| compound | space group | system | theory | remark | result | experimental value |
|---|---|---|---|---|---|---|
| Er2O7Si2(010) | P21/c, no. 14 | - | DFT-r2SCAN | 4f levels left out | ionization potential (IP) 6.88 eV | - |
| BeCaO5Y2 | Pnma, no. 62 | - | DFT-r2SCAN | - | theoretical density 5.08 g/cm3; decomposition energy (negative if stable) 97 meV atom⁻¹; E_coh per atom 6.58 eV/atom | - |
| AlOTi3 | Cmcm, no. 63 | - | DFT-r2SCAN | - | volume 13.7 Å³/atom | - |
| Al2Ba3Ge3(041) | Cmcm, no. 63 | - | DFT-PBEsol | - | surface formation energy 0.45 J/m² | - |
| orthorhombic LaYO3 | Pnma | - | DFT-HSE06 | - | magnetization M 0.00 μ_B/atom | - |
| CuHg2InTe4 | Pmn21, no. 31 | - | DFT-HSE06 | - | calculated direct band gap 0.49 eV; calculated Eg^SOC 0.24 eV | - |
| SbSe3Y | Pnma, no. 62 | element: Se | r²SCAN+D4 | - | formation energy of a surface Se vacancy 1.10 eV | - |
| BaO5Tm2Zn | Pnma, no. 62 | - | DD-RSH-CAM | 4f levels left out | calculated smallest vertical gap relative to the band gap Eg, both from DD-RSH-CAM 0.00 eV | - |
| N2NaTa(10-14) | R-3m, no. 166 | - | DFT-r2SCAN | - | surface formation energy 0.92 J/m² | - |
| A15 GaMo3(100) | Pm-3n, no. 223 | - | the study of adsorption in HSE06 (starting from r²SCAN's structures) | - | H adsorption energy (HSE06) -1.10 eV | - |
| chalcopyrite AgInTe2 | - | - | DFT-r2SCAN | - | volume 34.1 Å³/atom | volume = 33.02 Å³/atom (diffraction) |
| wurtzite CdSe(21-30) | - | - | r²SCAN+rVV10 | - | surface formation energy 0.44 J/m² | - |
| Ca2InN(041) | Cmcm, no. 63 | - | DFT-r2SCAN | - | surface formation energy 0.83 J/m² | - |
| orthorhombic LiMgN | - | - | DFT-HSE06 | - | calculated energy gap 3.49 eV | LiMgN (alloy, Fm-3m): band gap = 3.3 eV |
| CuBe2GaSe4 | I-42m | - | r²SCAN+rVV10 | - | modulus of rigidity (G) 42 GPa; E 107 GPa | - |
| Co3Ni13 | Amm2 | (101) surface | DFT-r2SCAN | - | surface formation energy 2.25 J/m² | - |